Calculated properties

Rb$_{2}$Li$_{2}$P$_{2}$Se$_{6}$ (space group C2/m, No. 12); r²SCAN+rVV10; volume 28.5 Å³ per atom
Th$_{4}$OsRhTe$_{2}$ (space group P2/m, No. 10); r²SCAN+rVV10; volume 28.9 Å³ per atom
La$_{2}$HfZrPt$_{2}$ (space group Ibam, No. 72); r²SCAN; volume 25.7 Å³ per atom
K$_{2}$BaCd$_{2}$H$_{8}$ (space group R$\bar{3}$m, No. 166); r²SCAN; volume 16.5 Å³ per atom
CrCoPt$_{6}$ (space group P4/mmm, No. 123); r²SCAN; volume 14.7 Å³ per atom
SmPdSb$_{2}$ (space group P4/nmm, No. 129); r²SCAN; volume 24.2 Å³ per atom
C4H10O (space group P1); r²SCAN+rVV10; volume 7.3 Å³ per atom [observed: volume 7.99 Å³/atom (110 K, diffraction)]
CsSrScF$_{6}$ (space group Imma, No. 74); r²SCAN; volume 18.7 Å³ per atom
Ba$_{3}$AsCl$_{3}$ (space group Pm$\bar{3}$m, No. 221); r²SCAN+rVV10; volume 37.8 Å³ per atom
Na3Hg2F8 (space group C2/m); r²SCAN; volume 14.3 Å³ per atom
SrPdAuAl$_{2}$ (space group P4/nmm, No. 129); r²SCAN; volume 20.6 Å³ per atom
Sr$_{2}$Pa$_{2}$O$_{5}$Se$_{2}$ (space group I4/mmm, No. 139); r²SCAN; volume 21.3 Å³ per atom